Simulation summary

* Ta2AsP (Imm2), (010) surface, 8.5 Å film: GGA-PBE work function Φ 4.70 eV
* Pd4S (tetrapalladium sulfide) (P-421c, no. 114), (100) face, t_film = 7.7 Å: PBE+rVV10L work function Φ 4.90 eV
* ZrVSi2 (Pmn21, no. 31), (100) face, t_film = 7.3 Å: LDA work function Φ 4.18 eV
* SrPd2BiP (I4mm, no. 107), (110) face, t_film = 4.4 Å: GGA-PBEsol work function Φ 3.68 eV
* CoB (cobalt monoboride) (Pnma, no. 62), (010) face, t_film = 6.1 Å: GGA-PBEsol work function Φ 5.47 eV
* CoNiGeSi (P21/m, no. 11), (001) face, t_film = 5.8 Å: r²SCAN work function Φ 4.51 eV
* NbSSe (R3m, no. 160), two-dimensional crystal, 2-layer: PBE+D2 (remark: doubtful) work function Φ 5.84 eV
* hexagonal tungsten silicide, (11-20) face, t_film = 7.6 Å: LDA work function Φ 4.84 eV [expt.: WSi2 (I4/mmm): work function = 4.7 eV (approximate mid-value of reported values)]
* Hf2Ta3 (C2/m, no. 12), (100) face, t_film = 6.9 Å: LDA work function Φ 3.54 eV
* HfNb2 (P-3m1), (11-20) surface, 4.7 Å film: r2SCAN+rVV10 work function Φ 4.33 eV
* HfSnS2Se2, two-dimensional crystal: rev-vdW-DF2 (remark: doubtful) work function Φ 6.44 eV
* WMoSe4, Ta_{W} in a sheet, on 1 of 6 sublattice sites: GGA-PBE work function Φ 5.29 eV
* NbGe2 (P6222), (0001) surface, 6.8 Å film: GGA-PBE work function Φ 4.23 eV
* HfTaS2Te2, two-dimensional crystal: GGA-PBE work function Φ 4.64 eV
* TaNbMo2S8, two-dimensional crystal: GGA-PBE work function Φ 5.99 eV
* fcc platinum, (111) face, t_film = 20.6 Å: GGA-PBE work function Φ 5.67 eV [expt.: work function = 5.7 eV ((111) face, experimental)]
* NbSe2 (niobium(IV) selenide) (P63/mmc, no. 194), two-dimensional crystal, thickness 1 layer: r²SCAN work function Φ 5.66 eV [expt.: NbSe2 (P63/mmc): work function = 5.9 eV]
* Sc2Pb (P63/mmc, no. 194), (10-10) face, t_film = 17.8 Å: LDA work function Φ 3.79 eV
* L12 Pd3Fe (Pm-3m), (111) surface, 11.0 Å film: GGA-PBEsol work function Φ 5.13 eV
* HfPtBi (I4mm), (110) surface, 7.2 Å film: r²SCAN work function Φ 3.88 eV
* LiCu3 (I4/mmm, no. 139), (100) face, t_film = 5.5 Å: GGA-PBE work function Φ 3.95 eV
* ω-hafnium metal, (0001) face, t_film = 7.1 Å: revPBE work function Φ 3.13 eV [expt.: Hf (P63/mmc): work function = 3.9 eV (commercially pure, 0.2-3% Zr)]
* SnPb2SiCGe3 (Amm2, no. 38), (010) face, t_film = 16.6 Å: GGA-PBE work function Φ 4.32 eV
* AuGa (Pnma), (100) surface, 9.3 Å film: r²SCAN work function Φ 4.40 eV